## trigonal Se (P3₁21), substitutional Ge impurity, 3.7% Ge
r2SCAN meta-GGA results
computed largest spacing between adjacent energy levels near the Fermi level: 0.368 eV
computed E_LUMO − E_HOMO: 0.000 eV
experiment: undoped Se (P3121): band gap = 1.86 eV

## HfSi₂C₃ (P3m1), Al on the Si site (site 4 of 4), 25% Al
DFT (PBEsol) results
remark: doubtful
computed largest spacing between adjacent energy levels near the Fermi level: 0.225 eV

## ordered Ga₀.₂₅Al₀.₇₅P (Pmm2), neutral Al-on-Ga antisite, under -0.75% of biaxial strain in the (100) plane ({110} on the underlying cubic axes), 32-atom cell
r2SCAN meta-GGA results
computed largest spacing between adjacent energy levels near the Fermi level: 1.812 eV
computed E_LUMO − E_HOMO: 1.812 eV

## Sb₂SSeTe, isolated sheet
HSEsol results
computed largest spacing between adjacent energy levels near the Fermi level: 0.798 eV
computed E_LUMO − E_HOMO: 0.798 eV

## Ba₄SbBiO (I4mm)
r2SCAN meta-GGA results
computed largest spacing between adjacent energy levels near the Fermi level: 0.954 eV
computed E_LUMO − E_HOMO: 0.954 eV

## AgZn2AlO4 (I-42m), Cl substituting for O, 1 in 20
r2SCAN+D3(BJ)-ATM results
computed largest spacing between adjacent energy levels near the Fermi level: 0.793 eV
computed E_LUMO − E_HOMO: 0.000 eV

## pyrochlore Gd₂Sn₂O₇, Zr on the Gd site, 1 in 8
HSE06 hybrid DFT results
computed largest spacing between adjacent energy levels near the Fermi level: 4.253 eV
computed E_LUMO − E_HOMO: 0.000 eV
experiment: undoped Gd2Sn2O7 (Fd-3m): band gap = 4.9 eV (experimental value quoted from Pei et al.)

## ordered Ga₀.₆₂₅Al₀.₃₇₅P₀.₁₂₅As₀.₈₇₅ (P1), Bi on the As site (site 6 of 7), 1 in 14
HISS results
computed largest spacing between adjacent energy levels near the Fermi level: 1.993 eV
computed E_LUMO − E_HOMO: 1.993 eV

## Cd₂HgS₃ (Cm), Se on the S site (site 2 of 6), 1 in 18
r2SCAN+SOC results
computed largest spacing between adjacent energy levels near the Fermi level: 0.925 eV
computed E_LUMO − E_HOMO: 0.925 eV

## ZnMoO₄ (P2/c), Ge on the O site (2-fold site), 6.25% Ge
HSE06 hybrid DFT results
computed largest spacing between adjacent energy levels near the Fermi level: 1.684 eV
computed E_LUMO − E_HOMO: 1.684 eV
total magnetization of the cell: 2 μ_B
experiment: undoped ZnMoO4 (wolframite, P2/c): band gap = 3.22 eV

## YTiNO₂ (I2₁2₁2₁), neutral O self-interstitial, 40-atom cell
HSE06 hybrid DFT results
computed largest spacing between adjacent energy levels near the Fermi level: 2.092 eV
computed E_LUMO − E_HOMO: 2.092 eV

## GaAl2N3 (P31m), neutral Al vacancy (site 2 of 2), 36-atom cell
DFT (PBEsol) results
computed largest spacing between adjacent energy levels near the Fermi level: 2.457 eV
experiment: GaAl2N3 (alloy, P63mc): band gap = 4.87 eV (film, optical transmittance and reflectance)

## rhombohedral perovskite LaAlO₃, vanadium on the La site, 1 in 8
HISS results
remark: doubtful
computed largest spacing between adjacent energy levels near the Fermi level: 5.475 eV
experiment: undoped LaAlO3 (perovskite, R-3c): band gap = 5.6 eV

## Al7NAs6 (R3)
mBJ results
computed largest spacing between adjacent energy levels near the Fermi level: 2.026 eV
computed E_LUMO − E_HOMO: 2.026 eV

## Pb₇STe₆ (C2/m), Sn on the Pb site (site 4 of 4), 1 in 21
HSE06 hybrid DFT results
computed largest spacing between adjacent energy levels near the Fermi level: 0.958 eV
computed E_LUMO − E_HOMO: 0.958 eV

## AgAlSSe (I2₁2₁2₁), Mg on the Al site, 1 in 8
DFT (PBEsol) results
computed largest spacing between adjacent energy levels near the Fermi level: 1.478 eV
computed E_LUMO − E_HOMO: 0.000 eV

## cubic perovskite SrSiO₃, Te on the Si site, 1 in 8
HSE06 hybrid DFT results
computed largest spacing between adjacent energy levels near the Fermi level: 5.061 eV
computed E_LUMO − E_HOMO: 5.061 eV

## O₂I (P2₁/c), neutral O-site vacancy (site 1 of 4), 24-atom cell
DFT-LDA results
computed largest spacing between adjacent energy levels near the Fermi level: 1.340 eV
computed E_LUMO − E_HOMO: 1.340 eV

## Ga₃AlSiO₈ (Cm)
r2SCAN meta-GGA results
computed largest spacing between adjacent energy levels near the Fermi level: 3.784 eV
computed E_LUMO − E_HOMO: 3.784 eV

## HgAt₂ (P4₂/nmc), In on the Hg site, 1 in 8
r2SCAN+D3(BJ) results
computed largest spacing between adjacent energy levels near the Fermi level: 0.574 eV
computed E_LUMO − E_HOMO: 0.000 eV

## Ge₂BiSb₃Te₈ (Cm), Hg on the Sb site (site 2 of 3), 1 in 9
N12 results
computed largest spacing between adjacent energy levels near the Fermi level: 0.210 eV
computed E_LUMO − E_HOMO: 0.000 eV

## K₂Sn₂S₅ (C2/c), Cl on the S site (site 1 of 3), 1 in 20
HSE06 hybrid DFT results
computed largest spacing between adjacent energy levels near the Fermi level: 1.399 eV
computed E_LUMO − E_HOMO: 0.341 eV
total magnetization of the cell: 1 μ_B
highest spin moment of any atom: 0.113 μ_B
experiment: undoped K2Sn2S5 (monoclinic, C2/c): band gap = 2.36 eV

## Ba2CoSi2O7 (P-421m)
DSH results
computed largest spacing between adjacent energy levels near the Fermi level: 6.931 eV
computed E_LUMO − E_HOMO: 6.931 eV
highest spin moment of any atom: 2.748 μ_B

## Ga₁₅Al₉Se₁₂PS₁₁ (P31m)
PBEsol+D3(BJ) results
computed largest spacing between adjacent energy levels near the Fermi level: 0.370 eV
computed E_LUMO − E_HOMO: 0.000 eV

## Pb7S5Se2 (I4/mmm)
HSE06 hybrid DFT results
computed largest spacing between adjacent energy levels near the Fermi level: 0.831 eV
computed E_LUMO − E_HOMO: 0.831 eV

## Sr₃PbTe₄ (P4/mmm), neutral Sr-on-Pb antisite, 32-atom cell
DD-PBE0 results
computed largest spacing between adjacent energy levels near the Fermi level: 2.137 eV
computed E_LUMO − E_HOMO: 2.137 eV

## Hf₂Sn₂Ge₄SO₁₅ (Cm), close pair
HSE06 hybrid DFT results
remark: doubtful: the cells may differ in a second way, such as a distortion that only some of them made, so their differences needn't come from the stated change
computed largest spacing between adjacent energy levels near the Fermi level: 2.399 eV
computed E_LUMO − E_HOMO: 2.399 eV

## Ga₆P₃AsSb₂ (P3m1)
revM11 results
computed largest spacing between adjacent energy levels near the Fermi level: 4.707 eV
computed E_LUMO − E_HOMO: 4.707 eV

## SrGeN₂ (P2₁/c), neutral interstitial O, 32-atom cell
DD-r2SCANH results
computed largest spacing between adjacent energy levels near the Fermi level: 4.484 eV
computed E_LUMO − E_HOMO: 4.484 eV

## Si₂CN₄ (Pc), Ni on the Si site, 1 in 8
PBEsol+U+SOC results
computed largest spacing between adjacent energy levels near the Fermi level: 2.298 eV
computed E_LUMO − E_HOMO: 0.000 eV

## BeCd3Te4 (I-42m), Au substituting for Cd (site 1 of 2), 1 in 15
MS2 results
computed largest spacing between adjacent energy levels near the Fermi level: 1.190 eV
computed E_LUMO − E_HOMO: 0.000 eV

## RbSO₄F (P1̄), Cl on the O site (site 4 of 4), 1 in 16
optPBE-vdW results
computed largest spacing between adjacent energy levels near the Fermi level: 1.800 eV
computed E_LUMO − E_HOMO: 0.976 eV